Crystal, Space group, System, Method, Theoretical band-gap energy [eV], experiment
trigonal C₃Ta₂V, P-3m1, -, LDA (VWN), 0.00, -
monoclinic CaPSbZn₂, P2/m, lattice fixed to that of CaZn₂PAs, PBE, 0.00, -
hexagonal AcN, P6₃mc, (0001) plane strained biaxially by -0.75%, r2SCAN, 0.30, -
AlBP2, P1, Cm order, PBEsol, 0.43, -
orthorhombic ordered Hf₀.₇₅Zr₀.₂₅O₂, Amm2, -, SCAN, 4.94, -
hexagonal AgCu₄In, P-6m2, -, PBE, 0.00, -
trigonal AlGaInN₃, P3m1, (0001) plane strained biaxially by +1.5%, GW (G0W0@PBE), 1.69, -
tetragonal AgFSeSr, P4/nmm, -, PBE, 1.03, -
wurtzite GaSb, P6₃mc, hexagonal wurtzite as starting point, RPBE, 0.00, "GaSb (P63mc): band gap 0.84 eV (nanostructure, monochromated valence EELS onset)"
cinnabar-type HgTe, -, -, HSE06@PBE, 1.12, HgTe (phase not stated): band gap 0.0 eV (zero-gap material)
tetragonal As₂Fe₂Na, I4/mmm, -, PBE, 0.00, -
orthorhombic ordered Ta₀.₅Nb₀.₅N, Imm2, (001) plane strained biaxially by +1.6%, PBE, 0.00, -